[DFT-PBEsol] VPt₃ intermetallic [P6₃/mmc, No. 194], substitutional gold on the platinum site, sublattice concentration 1/18 (remark: doubtful: the cells may be in different spin or electronic states, so their differences needn't come from the stated change): near-Fermi-level density of states (DOS, window half-width ≈ 0.4 eV) = 1.013 states/eV per atom, spin polarization near the Fermi level = 0.79 %, total spin moment per cell = 0.197 Bohr magnetons, largest local spin magnetic moment μ_spin = 0.670 Bohr magnetons
[DFT-r2SCAN] CrCo₇ intermetallic [Fm-3m, No. 225], neutral cobalt vacancy (next to 10 Co and 2 Cr), 32-site supercell: near-Fermi-level density of states (DOS, window half-width ≈ 0.4 eV) = 0.923 states/eV per atom, spin polarization near the Fermi level = -10.58 %, total spin moment per cell = 53.12 Bohr magnetons, largest local spin magnetic moment μ_spin = 2.159 Bohr magnetons
[DFT-HSE06] SrNi₂In₂ intermetallic [C2/m, No. 12], (110)-oriented surface, 11.4 Å thick film: E_vac − EF = 3.9 eV
[DFT-r2SCAN] cesium protactinium fluoride (Cs₂PaF₇) [C2/c, No. 15], (001)-oriented surface, 10.4 Å thick film: valence band maximum below the vacuum level = 8.2 eV
[DFT-PBEsol] CoNi intermetallic [P-6m2, No. 187]: near-Fermi-level density of states (DOS, window half-width ≈ 0.4 eV) = 1.072 states/eV per atom, spin polarization near the Fermi level = -70.53 %, largest local spin magnetic moment μ_spin = 1.765 Bohr magnetons [observed: CoNi (alloy, Fm-3m): ordered moment = 1.8 μB (for Co, neutron diffuse scattering)]
[BEEF-vdW] Ti₂CoIn intermetallic [C2/m, No. 12]: near-Fermi-level density of states (DOS, window half-width ≈ 0.2 eV) = 0.895 states/eV per atom
[DFT-r2SCAN] HgGa₄Sb₄Te [R3m, No. 160], (11-20)-oriented surface, 6.5 Å thick film: surface formation energy = 0.5 J m⁻²
[DFT-HSE06] gallium bismuth oxide (GaBiO₄) [Cmmm, No. 65]: calculated largest eigenvalue gap in the neighborhood of the Fermi level = 1.733 eV, calculated HOMO-LUMO gap = 0.774 eV
[r2SCAN+rVV10] bismuth oxysulfide [Pnnm, No. 58], (100)-oriented surface, 3.8 Å thick film: calculated VBM–CBM gap = 2.0 eV
[DFT-r2SCAN] AlBP2 [Pmn21], Zn substituting for Al, 1 in 8 (remark: doubtful): total spin moment per cell = 0.259 Bohr magnetons, largest local spin magnetic moment μ_spin = 0.023 Bohr magnetons
[GFN1-xTB (tight binding)] SnGe₆Si [R3, No. 146], neutral tin vacancy, 32-site supercell: near-Fermi-level density of states (DOS, window half-width ≈ 0.4 eV) = 0.362 states/eV per atom
[EAM (force field)] Ag₃Cu₄ intermetallic [I4/mmm, No. 139]: K0 = 128 GPa